DFT results

B2 RuAl in Pm-3m (+2.4% biaxial strain in the (001) plane, other dimensions held) was studied in GGA-PBE (remark: without LO-TO splitting), where its ω_max(Γ) equals 279 1/cm.
SnGeS2Se2 in No. 6 (+0.8% uniaxial strain along [001]) was studied in DFT-LDA (remark: without LO-TO splitting), where its ω_max(Γ) equals 331 1/cm.
PbCdSeTe in No. 156 (on the lattice of CdHgSeTe) was studied in PET-OMat-S (machine-learned potential) (remark: without LO-TO splitting), where its ω_max(Γ) equals 181 1/cm.
ZnGa3 in No. 221 (on the lattice of Au3Zn) was studied in GGA-PBEsol (remark: without LO-TO splitting), where its ω_max(Γ) equals 176 1/cm.
Within PET-OMat-S+D3(BJ) (machine-learned potential), B3Ta3N8 in No. 6 (remark: without LO-TO splitting) is found to have an ω_max(Γ) of 1335 1/cm.
Within GGA-PBEsol, cubic TiSrO3 (remark: without LO-TO splitting) is found to have an ω_max(Γ) of 535 1/cm. In experiments on it, the highest zone-centre phonon is 546 cm⁻¹ (cubic perovskite, earlier experimental reports).
Within PBE+D3(BJ), MoWS4 in No. 187 (+2.25% biaxial strain in the (0001) plane) (remark: without LO-TO splitting) is found to have an ω_max(Γ) of 456 1/cm.
Within PET-MAD-S 1.6 (machine-learned potential), SnCuNaN2 in No. 115 (remark: without LO-TO splitting) is found to have an ω_max(Γ) of 459 1/cm.
ZrW2 in Fd-3m (-3.6% biaxial strain in the (001) plane, other dimensions held) was studied in PW91 (remark: without LO-TO splitting), where its ω_max(Γ) equals 302 1/cm.
An ultrathin sheet of PbI2 was studied in r2SCAN meta-GGA (remark: without LO-TO splitting), where its ω_max(Γ) equals 124 1/cm.
Within GGA-PBE, PdNiSi2 in P4mm (remark: without LO-TO splitting) is found to have an ω_max(Γ) of 374 1/cm.
GaCaSiH in No. 156 (on the lattice of CaGaGeH) was studied in PET-OMAD-S (machine-learned potential) (remark: without LO-TO splitting), where its ω_max(Γ) equals 1129 1/cm.
TiSiC2 in No. 186 (-2% biaxial strain in the (0001) plane) was studied in GGA-PBEsol (remark: without LO-TO splitting), where its ω_max(Γ) equals 807 1/cm.
TaHf3C4 in No. 221 was studied in GGA-PBEsol (remark: without LO-TO splitting), where its ω_max(Γ) equals 605 1/cm.
HgCdTe2 in No. 156 was studied in GGA-PBE (remark: without LO-TO splitting), where its ω_max(Γ) equals 133 1/cm.
LaCl3 in No. 176 (on the lattice of LaBr3) was studied in revPBE+D3 (remark: without LO-TO splitting), where its ω_max(Γ) equals 219 1/cm.
Within MACE-MPA-0 (machine-learned potential), Ir4SiGe in No. 187 (remark: without LO-TO splitting) is found to have an ω_max(Γ) of 281 1/cm.
Ga2Sc2YN5 in No. 166 (on the lattice of YSc2In2N5) was studied in GGA-PBEsol (remark: without LO-TO splitting), where its ω_max(Γ) equals 559 1/cm.
YHF in No. 216 (at 12 GPa) was studied in GGA-PBE (remark: without LO-TO splitting), where its ω_max(Γ) equals 1058 1/cm.
AlGa5N6 in No. 157 was studied in GGA-PBE (remark: without LO-TO splitting), where its ω_max(Γ) equals 670 1/cm.
Within GGA-PBE, CuPt-type GaInAs2 (remark: without LO-TO splitting) is found to have an ω_max(Γ) of 239 1/cm.
Within GGA-PBE, an ultrathin sheet of MoSeTe (-1.5% uniaxial strain along a shortest lattice vector) (remark: without LO-TO splitting) is found to have an ω_max(Γ) of 317 1/cm.
HgMg2S3 in No. 156 was studied in MACE-MPA-0 (machine-learned potential) (remark: without LO-TO splitting), where its ω_max(Γ) equals 373 1/cm.
Ga2NaLi2 in No. 139 was studied in PET-OMAD-S (machine-learned potential) (remark: without LO-TO splitting), where its ω_max(Γ) equals 356 1/cm.